Calculated properties

PET-MAD-S 1.6 (machine-learned potential) run on LiBaSb (No. 194) finished: atomic volume = 32.0 Å^3/atom [measured: volume 31.22 Å³/atom (293 K, diffraction)]
mBJ run on LiCuSe (No. 216) finished: average electron effective mass = 0.22 m₀
PBEsol run on HfPtNiZn (No. 216), under biaxial strain of -1% in the (111) plane finished: lowest zone-centre optic mode frequency (negative when imaginary) = 105.9 cm⁻¹
PBEsol run on SrMg4S2O3 (Cm) finished: calculated electronic band gap = 2.10 eV
SCAN run on MgRh₂AgB (No. 123) finished: calculated electronic band gap = 0.00 eV
HSE06 run on MoPt2-type CrNi₂ (No. 71) finished: formation energy = 0.54 eV/atom
HSE06 run on Ag3VTe4 (P-43m) finished: lowest zone-centre optic mode frequency (negative when imaginary) = 33.99 cm⁻¹
r2SCAN run on In₃Al₂P₃Sb₂ (No. 160) finished: formation energy = -0.32 eV/atom